First-principles data

Hg$_3$MgS$_3$Se in Pm by PBE (remark: doubtful: the gap is so narrow that the bands may be crossed or inverted) => calculated smallest direct gap 0.046 eV
Co$_3$SeSn$_2$S in R3m by PBEsol => density of states within about 0.2 eV of the Fermi level 0.522 states/eV per atom, spin polarisation near the Fermi level 35.35 %, largest spin moment on one atom 0.303 μB
BiLi$_3$Te$_4$ in I$\bar{4}$2m by PET-OMAD-S (machine-learned potential) => formation energy -0.43 eV per atom
D03 Fe3Ga in Fm-3m by RPBE => volume 12.5 Å³ per atom; vs measured: Fe3Ga (Pm-3m): volume 12.67 Å³/atom (diffraction)
In$_2$YLaO$_6$ in P4/mmm by HSEsol => calculated smallest direct gap 4.086 eV
ReSeTe in P$\bar{3}$m1 by PBE => magnetic moment 0.26 μB per atom
Nb$_2$SnCa$_3$O$_9$ in P$\bar{3}$m1 by SevenNet-l3i5 (machine-learned potential) => lowest optical phonon at the zone centre (negative if imaginary) -214.0 cm⁻¹
RhRu$_9$ in P$\bar{6}$m2, -2.4% (0001) biaxial strain by GFN1-xTB (tight binding) => energy relative to the unstrained cell 26.10 meV/atom, mean in-plane stress, positive in tension -13.15 GPa